compound	symmetry	system	expt.	method	remark	computed band gap [eV]
tetragonal hafnia	-	(001) in-plane biaxial strain of +0.5%	unstrained HfO2 (amorphous): band gap = 5.7 eV (electron energy loss spectroscopy)	HSE06@PBE	-	6.5
ordered AlP<sub>0.5</sub>As<sub>0.5</sub>	P3m1	uniaxial ε_[0001] = +3%, ε<sub>⊥</sub> = 0	-	HSE06@PBE	-	1.8
PbTiSr<sub>2</sub>O<sub>6</sub>	P4/mmm	-	-	hybrid DFT (HSE06)	-	1.5
ordered Sn<sub>0.5</sub>Ge<sub>0.25</sub>Si<sub>0.25</sub>O<sub>2</sub>	P2/m	(001) in-plane biaxial strain of -3%	-	GW (G0W0@PBE)	-	3.9
GaAl<sub>4</sub>InN<sub>6</sub>	P3m1	-	-	HSE06@PBE	-	2.7
Sn4S3Se	Imm2	-3% uniaxial strain along [100]	SnS0.75Se0.25 (alloy, orthorhombic, Pnma): smallest direct gap = 1.2 eV (film, UV-Vis transmission)	mBJ	doubtful: the k-points may have missed a band edge, or a crossing of bands	0.5
ordered W<sub>0.5</sub>Mo<sub>0.5</sub>O<sub>3</sub>	P2<sub>1</sub>/m	(001) in-plane biaxial strain of +2%	-	PBE0@PBE	-	3.7
Pd<sub>5</sub>Pt<sub>3</sub>Ge<sub>8</sub>	Pm	(100) in-plane biaxial strain of +0.5%	-	DFT (PBE)	-	0.0
FeLiCs<sub>4</sub>Br<sub>8</sub>	P4/mmm	(001) in-plane biaxial strain of +4.5%	-	DFT (PBE)	-	0.0
Nb<sub>2</sub>Na<sub>2</sub>O<sub>3</sub>S<sub>3</sub>	R3	-	-	DFT (PBE)	-	1.1
ZrSi<sub>3</sub>O<sub>8</sub>	Immm	-	-	mBJ	-	4.6
Pb<sub>7</sub>NaK	P3m1	-	-	DFT (PBEsol)	-	0.0
ordered Ba<sub>0.5</sub>Sr<sub>0.5</sub>ZrO<sub>3</sub>	Amm2	-	-	DFT (PBE)	-	3.3
CuAu-ordered GaAs<sub>0.5</sub>Sb<sub>0.5</sub>	P-4m2	cell parameters taken from Al<sub>2</sub>AsSb	unstrained GaAs0.5Sb0.5 (alloy, F-43m): band gap = 0.81 eV	hybrid DFT (HSE06)	-	0.4
ordered In<sub>0.5</sub>Ga<sub>0.5</sub>P<sub>0.5</sub>Sb<sub>0.5</sub>	Pm	(001) in-plane biaxial strain of +1.5%	-	DFT-LDA	-	0.0
Ru<sub>6</sub>Ge<sub>2</sub>Si	P-6	ε<sub>biax</sub> = +1% in the (0001) plane, all other strains zero	-	DFT (r2SCAN)	-	0.0
zirconium disulfide	P-3m1	-	band gap = 1.82 eV	hybrid DFT (HSE06)	-	1.4
Mg2CdZn2S5	R3m	-	-	PBE+D3	-	1.8
zinc blende aluminum arsenide	F-43m	ε_[111] = -1.5%, uniaxial	unstrained AlAs (zincblende, F-43m): band gap = 2.15 eV (298 K)	GW (G0W0@PBE)	-	1.9
rock salt silver chloride	-	-	band gap = 3.25 eV	GLLB-SC	-	2.4
MgCdHf2O6	R3	-	-	DFT (PBE)	-	3.5
K<sub>2</sub>Sb<sub>2</sub>Al<sub>2</sub>O<sub>7</sub>	P-3m1	-	-	HSE06@PBE	-	4.5
Li2NbBiO6	R3	-2% biaxial strain in the (0001) plane	-	DFT (r2SCAN)	-	1.9
corundum-type rhodium(III) oxide	-	-	band gap = 1.4 eV (I)	DFT (PBE)	-	0.6
CaTiAsCl	Pmm2	-	-	DFT (PBEsol)	-	0.0
VLaLiAs<sub>2</sub>	Pmmm	opposite spins on successive (001) layers	-	WC	-	0.0
indium monosulfide	-	atomically thin sheet, uniaxial ΔL/L<sub>0</sub> = +0.75% along the in-plane direction orthogonal to a shortest lattice vector	-	DFT (PBEsol)	-	1.5
NaLiIn2Se4	C2221	-	-	BLYP	-	1.5
ordered Sn<sub>0.75</sub>Si<sub>0.75</sub>Ge<sub>0.5</sub>C	Cm	ε<sub>biax</sub> = +3% in the (001) plane, all other strains zero	-	DFT (PBEsol)	-	0.0
lithium hexafluorobismuthate	R-3	-	-	DFT (PBEsol)	-	2.9
MnVHf	Imma	ε_[001] = -1%, uniaxial	-	DFT (PBE)	-	0.0
Ta2VC3	Immm	+1.5% biaxial strain in the (100) plane, other dimensions held	-	RPBE	-	0.0